First-principles data

According to HSE, wurtzite BeTe has a computed band gap Eg of 2.9 eV. Experiment gives BeTe (F-43m) a band gap of 2.8 eV. According to DFT-LDA, In3AlAs3Sb in Pm, no. 6 has a ΔEf of -0.2 eV atom⁻¹. At the HSE level, LaPtSi in I41md (-0.5% biaxial strain in the (001) plane) shows an average volume per atom of 22 Å³ per atom. At the r²SCAN level, CsRbTl2Hg2S4 in P2 (remark: without LO-TO splitting) shows a highest Γ-point phonon frequency of 354 cm-1. At the HSE level, SrSiP in P4/nmm, no. 129 shows an average volume per atom of 25 Å³ per atom. At the r²SCAN level, Zr4As3PTe2Se2 in P1, no. 1 shows a mass density of 6.635 g/cm3, a mean NN distance of 2.722 angstrom, an a-axis length of 6.452 angstrom, a lattice parameter b of 6.453 angstrom, a cell length c of 7.372 angstrom and an average distance from As to its 6 nearest neighbors of 2.781 angstrom. At the r²SCAN level, L10 NiFe (-3% [100] uniaxial strain) shows a density of states within about 0.2 eV of the Fermi energy of 0.591 states/eV per atom, a ⟨vF⟩ of 5.123 10⁵ m/s, a DOS spin polarization near EF of -52.27 % and a maximum spin magnetic moment on a single atom of 2.933 μB. Experiment gives unstrained Fe0.5Ni0.5 (alloy, Fm-3m) an ordered moment of 2.6 μB (for Fe, neutron diffraction and magnetometry). According to HSE, Cd2Be2SSe3 in Amm2, no. 38 has a mass density of 4.915 g/cm3, a mean NN distance of 2.318 angstrom, an a-axis length of 3.840 angstrom, a lattice parameter b of 7.763 angstrom, a cell length c of 11.60 angstrom and an average of the 4 shortest interatomic distances from the Be site of 2.256 angstrom. At the MS2 level, Zr3Au in P4/mmm shows a density of states within about 0.2 eV of the Fermi energy of 0.744 states/eV per atom and a ⟨vF⟩ of 2.943 10⁵ m/s. According to optPBE-vdW, Rb3LuCl6 in R-3 has a ΔEf of -2.4 eV atom⁻¹. According to GGA-PBEsol, Ba2N2H in C2/c (+2% biaxial strain in the (001) plane) has a density of states within about 0.2 eV of the Fermi energy of 0.390 states/eV per atom, a strain-induced change in total energy of 1.928 meV per atom and a direction-averaged in-plane stress σip (positive for tension) of 0.847 GPa. At the r²SCAN level, Ca2Cu4Te3Se in Cm, no. 8 (external pressure of 3 GPa) shows an average volume per atom of 22 Å³ per atom. According to GGA-PBEsol, Ti3RePd2 in P4/mmm, no. 123 has a ΔEf of -0.5 eV atom⁻¹. At the DFT-LDA level, Cu3SbS4 in P-43m, no. 215 (lattice fixed to that of Cu3AsS4) shows a computed band gap Eg of 0.0 eV. Experiment gives unstrained Cu3SbS4 (famatinite, I-42m) a band gap of 0.74 eV (298 K). At the HSE12 level, Sn2Si2CGe3 in Amm2, no. 38 (external pressure of 4 GPa) shows a computed band gap Eg of 0.0 eV. According to r²SCAN, W2GaC in P63/mmc has a lowest zone-center optical phonon frequency (negative if imaginary) of 59.89 cm-1. At the GGA-PBEsol level, BaLuTe2 in P4/mmm, no. 123 shows a ρ0λ averaged over transport directions of 21.10 10⁻¹⁶ Ω m², a bulk resistivity × MFP, basal plane of 20.91 10⁻¹⁶ Ω m², a product of resistivity and electron mean free path along the c direction of 21.49 10⁻¹⁶ Ω m² and a Poisson's ratio (Voigt–Reuss–Hill average) of 0.298. According to BLYP, Ir2MnAl in P4/mmm has an average volume per atom of 15 Å³ per atom. At the GGA-PBEsol level, PdAg in Pmmn, no. 59 shows a bulk modulus K of 158 GPa. According to SevenNet-l3i5 (machine-learned potential), Mg2Cd3Se2Te3 in Imm2 has a bulk modulus K of 35 GPa. At the GGA-PBEsol level, Y2GaSi2 in P4/mbm, no. 127 shows a bulk modulus K of 82 GPa. At the r²SCAN level, Pt4NiPd3Si4 in I-42m, no. 121 (remark: without LO-TO splitting) shows a highest Γ-point phonon frequency of 462 cm-1. According to rVV10, HfSnSe4 in P2/m, no. 10 (lattice fixed to that of HfTiSe4) has a density of states within about 0.2 eV of the Fermi energy of 0.252 states/eV per atom. According to HSE, Ir5Cd in P4/mmm, no. 123 has a lowest zone-center optical phonon frequency (negative if imaginary) of 66.78 cm-1. According to r²SCAN, Cs2RbWF6 in Fm-3m, no. 225 has a density of states within about 0.2 eV of the Fermi energy of 1.633 states/eV per atom. According to DFT-LDA, InS in P6_3/mmc, no. 194 (remark: without LO-TO splitting) has a highest Γ-point phonon frequency of 294 cm-1. Experimentally, InS (Pnnm) has a highest zone-centre phonon of 317.6 cm⁻¹ (single crystal, 300 K, Raman scattering). According to PET-OMat-S (machine-learned potential), Ca3MgCu2 in P4/mmm, no. 123 (biaxially strained by +1% in the (100) plane, cell otherwise fixed) has a lowest zone-center optical phonon frequency (negative if imaginary) of 64.98 cm-1. At the r²SCAN level, In4N3Sb in P3m1, no. 156 shows an average volume per atom of 20 Å³ per atom. At the r²SCAN level, Pb3Sn3SeS5 in Cm (+1.5% biaxial strain in the (100) plane) shows a strain-induced change in total energy of 1.871 meV per atom and a direction-averaged in-plane stress σip (positive for tension) of 0.688 GPa. At the DFT-LDA level, Mg2CuGaTe4 in I-42m, no. 121 (remark: doubtful) shows an average electron effective mass of 0.11 m₀. According to r²SCAN+D3(BJ)-ATM, rhombohedral LaAlO3 in R-3c, no. 167 (ε_biax = -3% in the (0001) plane) has an average volume per atom of 10 Å³ per atom. Measurements on unstrained LaAlO3 (R-3c) find a volume of 11.05 Å³/atom (diffraction). According to r²SCAN, Cd4SnTe5 in Imm2, no. 44 has an average electron effective mass of 0.53 m₀.